Calculated properties

formula, symmetry, case, theory, remark, result, measured
RuB2, Pmmn, "(100) surface, 8.5 Å film", GGA-PBEsol, -, avg. NN distance r_NN 1.882 Å; slab thickness between the outermost nuclei 6.972 Å; minimum interatomic distance 1.704 Å, -
Se (selenium), P3121, "neutral hydrogen in an interstitial position, under -1% of biaxial strain in the (0001) plane, 27-atom cell, from the pure elements", GGA-PBE, doubtful: it includes the strain energy of another functional's geometry, ΔE_f 0.92 eV, -
Ge5Si, Cm, -, DFT-LDA, -, theoretical HOMO-LUMO energy gap ΔE_HL 0.046 eV, -
Zn5S2Se2Te, Imm2, -, r²SCAN, -, theoretical band-gap energy 1.71 eV, -
ScAlO3, C2/m, -, MACE-MPA-0+D3(BJ) (machine-learned potential), -, atomic volume 10.4 Å³ per atom, "ScAlO3 (Pnma): volume 9.30 Å³/atom (293 K, diffraction)"
Heusler AuAgZn2, -, "neutral vacant silver site, 32-atom cell, from the pure elements", GGA-PBEsol, -, ΔE_f 0.28 eV, -
β-AuSe, C2/m, -, vdW-DF-C09, -, D(E) averaged from about 0.4 eV below to about 0.4 eV above E_F 0.197 states/eV per atom, -
zinc blende Si0.5Ge0.5, F-43m, -, GFN1-xTB (tight binding), -, "frequency of the highest optical mode at Γ in the computed cell 332.8 cm^-1; mixing enthalpy (reference states: Ge and Si, both in space group Fd-3m) -52.28 meV atom⁻¹", -
low quartz (silicon dioxide), -, -, r²SCAN, -, atomic volume 12.6 Å³ per atom, volume 12.62 Å³/atom (diffraction)
titanium tin sulfide (TiSnS4), Imma, "(110) facet, 7.5 Å film", RPBE, -, E_vac − E_VBM 5.99 eV, -
3R-calcium disilicide, -, -, r²SCAN, -, a-axis lattice constant 3.837 Å; unit-cell edge length c 15.84 Å, "a = 3.825, c = 15.882 Å (3-layer polytype, powder X-ray diffraction)"
ordered PbSe0.25S0.75, Pm-3m, -, PBE0, doubtful: it includes the strain energy of another functional's geometry, "energy of mixing ΔE_mix (reference states: PbS and PbSe, both in space group Fm-3m) 9.754 meV atom⁻¹", -